Simulation summary

Formula; Space group; Case; Functional; Remark; Result; experimental value
GeSiN2O; Cm, no. 8; -0.75% (100) biaxial strain; GGA-PBEsol; -; "longest Ge bond length in the first coordination shell 1.841 angstrom; strain perpendicular to the (100) plane 0.163 %"; -
HgSnS2; Pm, no. 6; -; rVV10; -; "density 6.739 g/cm3; mean nearest-neighbour (NN) spacing 2.826 angstrom; cell length a 4.059 angstrom; lattice constant b 4.064 angstrom; cell length c 5.728 angstrom; ∠(a, c) of the conventional cell 90.00 deg"; -
Sn2CGe; R3m, no. 160; -; PET-OMat-S (machine-learned potential); -; "Hill-averaged shear modulus G_H 30.09 GPa; Young's modulus (Voigt–Reuss–Hill average) 77.75 GPa; elastic tensor component C11 95.62 GPa; elastic tensor component C12 38.90 GPa; elastic tensor component C13 41.91 GPa; elastic tensor component C33 130.4 GPa"; -
Cs2CuCoF6; Fm-3m; -; GGA-PBEsol; -; cell volume per atom 14.7 Å³/atom; -
lanthanum vanadium trioxide; Pm-3m, no. 221; -; HSEsol; "not the ground state; doubtful"; net magnetic moment μ 0.40 μB/atom; -
Fe2Ta; P63/mmc, no. 194; -; SCAN; -; net magnetic moment μ 1.15 μB/atom; -
B2 MoW; Pm-3m, no. 221; -; PET-MAD-S 1.6 (machine-learned potential); -; cell volume per atom 15.9 Å³/atom; -
Sn3Sb4; P63/m, no. 176; -; GGA-PBEsol; doubtful: it includes the strain energy of another functional's geometry; formation enthalpy 0.22 eV atom⁻¹; -
MgZnSe2; P3m1; -; GW (G₀W₀@PBE); -; computed direct band gap 2.657 eV; -
InCdCuO3; P3m1, no. 156; -; r²SCAN; -; cell volume per atom 12.3 Å³/atom; -
α-tungstia; P4/nmm, no. 129; -; optB88-vdW; -; B_0 168 GPa; WO3 (P21/c): bulk modulus = 27 GPa
PtNi; R-3m, no. 166; -; r²SCAN; -; "density of states within about 0.2 eV of the Fermi energy 0.648 states/eV per atom; average v_F 5.397 10⁵ m/s; degree of spin polarisation around E_F -46.93 %; largest local magnetic moment (spin contribution) 0.937 μB"; Ni0.5Pt0.5 (alloy, Fm-3m): ordered moment = 0.28 μB (for Ni, magnetic diffuse neutron scattering)